- orthorhombic GaInCdSe4 (P222): PBEsol volume 26.9 Å³/atom
- monoclinic AlGa2In2P5 (Cm): PBE+D3 volume 22.6 Å³/atom
- Sn2GeSi3N8 (Pm): LDA volume 12.4 Å³/atom
- HfNbTe4 (P2/m): r²SCAN+D3(BJ) volume 28.3 Å³/atom
- HfZrGe2O8 (I-4): SevenNet-l3i5 (machine-learned potential) volume 10.7 Å³/atom
- trigonal AlInPSb (P3m1): PBE volume 28.0 Å³/atom
- SiSn (Pmm2): PBEsol volume 26.8 Å³/atom
- monoclinic Cu2Li3Cl5 (C2/m): PBE volume 20.0 Å³/atom
- hexagonal NbTaC2 (P-6m2): PBEsol volume 11.3 Å³/atom
- monoclinic SiS2 (P2_1/c): PBE+D3(BJ) volume 22.4 Å³/atom; vs measured: SiS2 (I-42d): volume 21.34 Å³/atom (diffraction)
- tetragonal Al2NiMn (P4/mmm): PET-OMat-S (machine-learned potential) volume 12.6 Å³/atom
- rhombohedral Rh3Se8 (R-3): PET-OMAD-S (machine-learned potential) volume 19.0 Å³/atom; vs measured: volume 19.54 Å³/atom (diffraction)
- Na3LiS4 (P-6m2): PBEsol volume 20.5 Å³/atom
- BiSbSe2Te (R3m): PET-OMAD-S+D3(BJ) (machine-learned potential) volume 27.2 Å³/atom
- tetragonal In2Ba3O6 (I4/mmm): PBEsol volume 17.1 Å³/atom; vs measured: volume 17.29 Å³/atom (diffraction)
- cubic Co3Mo (Pm-3m): EAM (force field) volume 12.3 Å³/atom; vs measured: Co3Mo (P63/mmc): volume 11.69 Å³/atom (diffraction)
- low quartz (SiO2): PBEsol volume 12.9 Å³/atom; vs measured: volume 12.58 Å³/atom (diffraction)
- γ-Ni: EAM (force field) volume 10.9 Å³/atom; vs measured: volume 10.94 Å³/atom (diffraction)
- orthorhombic HgCdTe2 (Pmn2_1): PBEsol volume 34.6 Å³/atom
- orthorhombic RuCo3Nb2Ti2 (Fmmm): MACE-MPA-0 (machine-learned potential) (remark: doubtful: it relaxed to a cell whose proportions differ from the given one's by over 8%) volume 14.2 Å³/atom
- cubic InN (F-43m): RPBE volume 16.4 Å³/atom; vs measured: InN (P63mc): volume 15.39 Å³/atom (diffraction)
- cubic WMoNa4O8 (F-43m): r2SCAN volume 13.4 Å³/atom
- triclinic SnCdSiGeO7 (P1): MACE-MPA-0 (machine-learned potential) volume 12.9 Å³/atom
- rutile-type IrO2: PBEsol volume 10.6 Å³/atom; vs measured: volume 10.68 Å³/atom (diffraction)